At the DFT-r2SCAN level, Li2BeO2 [I-42d] shows a mean atomic volume of 7.3 Å3/atom.
According to DFT-PBE, orthorhombic Al$_{3}$CuPt$_{4}$ [Pbam] has a mean atomic volume of 14.6 Å3/atom.
At the DFT-r2SCAN level, monoclinic PON [Cc] shows a mean atomic volume of 11.6 Å3/atom.
At the DFT-PBE level, rhombohedral Co$_{4}$As$_{9}$Te$_{3}$ [R3] shows a mean atomic volume of 19.6 Å3/atom.
According to DFT-r2SCAN, orthorhombic Pt$_{3}$ThLa$_{2}$Ge$_{3}$ [Amm2] has a mean atomic volume of 22.7 Å3/atom.
At the r2SCAN+U level, LiCrV2O4 [C2/c] shows a mean atomic volume of 9.3 Å3/atom.
According to DFT-r2SCAN, LiZnAs [P63mc] has a mean atomic volume of 17.0 Å3/atom.
According to DFT-PBE, orthorhombic Au$_{2}$Ca [Imma] has a mean atomic volume of 23.0 Å3/atom. Experiment gives it a volume of 21.88 Å³/atom (diffraction).
At the DFT-r2SCAN level, rhombohedral VAuS$_{2}$ [R-3m] (spin polarization neglected) shows a mean atomic volume of 17.1 Å3/atom. When VAuS2 (P63/mmc) is measured, the volume is 16.49 Å³/atom (diffraction).
According to DFT-r2SCAN, tetragonal LaRbTe$_{4}$ [P4/nbm] has a mean atomic volume of 38.3 Å3/atom.
At the DFT-HSE06 level, TlCrSe2 [R3m] shows a mean atomic volume of 23.7 Å3/atom.
According to DFT-r2SCAN, tetragonal CuNi$_{4}$Mn$_{2}$Sb [I4/mmm] has a mean atomic volume of 12.8 Å3/atom.